## (La, Sb) co-doped rutile TiO2 with 1 La and 1 Sb on Ti sites in 8 formula units, lowest-energy arrangement identified, zero stress, space group C2, ideal rutile cell setting with a ≤ b
DFT-LDA results
remark: not checked against measurements; the rutile cell is partly reconstructed; functionals give different forms of the rutile cell
length of lattice vector a: 4.665 Å
unit-cell dimension b: 4.665 Å
length of lattice vector c: 3.117 Å
volume per formula unit: 33.86 Å³
maximum deviation from 90° of the angles between lattice vectors: 2.9 deg

## NbRh3 (space group Pm-3m)
r²SCAN results
length of lattice vector a: 3.867 Å
experiment: a = 3.865 Å (diffraction)

## wurtzite Al0.67Sc0.33N with Be on 12.5% of the cation sites and compensating vacancies on 4.17% of the N sites, stress-free, one quasi-random Al26Sc16Be6N46 cell
HSE results
remark: not checked against measurements
unit-cell dimension a: 3.274 Å
unit-cell dimension along the c axis: 4.850 Å

## w-Al0.67Sc0.33N:La with La at 16.7% of cation sites, (0001) film, biaxial strain ε = -1%, one quasi-random cation arrangement in an Al24Sc16La8N48 cell
DFT-LDA results
remark: not checked against measurements
unit-cell dimension a: 3.358 Å
unit-cell dimension along the c axis: 5.143 Å

## layered h-AlN (constrained flat) with 18.8 cat.% Ca and charge-compensating nitrogen vacancies (6.25% of N sites), unstressed, disorder represented by a single Al39Ca9N45 quasirandom cell
r²SCAN+rVV10 results
remark: not checked against measurements
unit-cell dimension a: 3.381 Å
unit-cell dimension along the c axis: 4.380 Å

## wurtzite GaN with Ca on 16.7% of the cation sites and Si on 16.7% of the cation sites, stress-free, one quasi-random Ga32Ca8Si8N48 cell
GGA-PBEsol results
remark: not checked against measurements
unit-cell dimension a: 3.238 Å
unit-cell dimension along the c axis: 5.211 Å

## wurtzite AlN with Ti on 4.17% of the cation sites and C on 4.17% of the anion sites, stress-free, one quasi-random Al46Ti2C2N46 cell
HSE results
remark: not checked against measurements
unit-cell dimension a: 3.123 Å
unit-cell dimension along the c axis: 4.966 Å

## SrCu2Si2 (space group I4/mmm)
RPBE results
length of lattice vector a: 4.2455 Å
length of lattice vector c: 10.0396 Å
experiment: a = 4.2, c = 10 Å (diffraction)

## polar orthorhombic (Pca21) ZrO2 with Ga on 6.25% of the cation sites and compensating vacancies on 1.56% of the O sites, (001) film at +2% biaxial strain, one quasi-random Zr30Ga2O63 cell
r²SCAN+rVV10 results
remark: not checked against measurements
unit-cell dimension a: 5.366 Å
cell length b: 5.152 Å
unit-cell dimension along the c axis: 5.021 Å

## zb-AlN:Mg,Ti with Mg on 16.7% and Ti on 16.7% of cation sites, unstressed, disorder represented by a single Al32Mg8Ti8N48 quasirandom cell
DFT-LDA results
remark: not checked against measurements
unit-cell dimension a: 4.425 Å

## lanthanum hexaboride (LaB6) (space group Pm-3m)
r²SCAN results
length of lattice vector a: 4.153 Å
experiment: a = 4.16 Å (CaB6 type (D21))

## zinc blende AlN with Mg on 4.17% of the cation sites and Si on 4.17% of the cation sites, stress-free, one quasi-random Al44Mg2Si2N48 cell
DFT-LDA results
remark: not checked against measurements
unit-cell dimension a: 4.346 Å

## rutile-phase TiO2 doped substitutionally with 1 Ca in place of Ti and interstitially with 2 H per 16 formula units, lowest-energy arrangement identified, zero stress, space group P1, ideal rutile cell setting with a ≤ b
r²SCAN+rVV10 results
remark: not checked against measurements; the rutile cell can't hold a distortion that may lower it
length of lattice vector a: 4.567 Å
unit-cell dimension b: 4.695 Å
length of lattice vector c: 2.993 Å
volume per formula unit: 32.08 Å³
maximum deviation from 90° of the angles between lattice vectors: 1.4 deg

## vacancy-compensated Fe-doped Pca2₁ ZrO2, Fe on 12.5% of cation sites and vacancies on 3.12% of O sites, unstressed, disorder represented by a single Zr28Fe4O62 quasirandom cell
HSE results
remark: not checked against measurements; the polar phase is strongly distorted
unit-cell dimension a: 5.266 Å
cell length b: 5.043 Å
unit-cell dimension along the c axis: 5.081 Å

## CsCl-type LaTl (space group Pm-3m)
RPBE results
length of lattice vector a: 4.042 Å
experiment: a = 3.922 Å (CsCl type, 298 K)

## Gd/Ta co-substituted Pca2₁ Hf0.5Zr0.5O2 (Gd on 3.12% of cation sites, Ta on 3.12% of cation sites), unstressed, disorder represented by a single Hf15Zr15GdTaO64 quasirandom cell
r²SCAN results
remark: not checked against measurements
unit-cell dimension a: 5.273 Å
cell length b: 5.059 Å
unit-cell dimension along the c axis: 5.087 Å